DFT results

We ran GGA-PBEsol on ordered TiCoGe₀.₅Si₀.₅ (P6̄, No. 174) and found that its volume is 12.9 Å^3/atom.
We ran GGA-PBEsol on ordered Ga₁.₅Al₀.₅NSb (Pmm2, No. 25) and found that its volume is 18.5 Å^3/atom.
When rhombohedral barium titanate (R3m, No. 160) (+3% biaxial strain in the (0001) plane) is calculated with WC, the volume is 13.4 Å^3/atom. In experiments on unstrained BaTiO3 (R3m), the volume is 12.84 Å³/atom (diffraction).
When Ge3Si3N8 (C2) (-4.5% uniaxial strain along [001]) is calculated with PET-OMat-S (machine-learned potential), the volume is 10.5 Å^3/atom.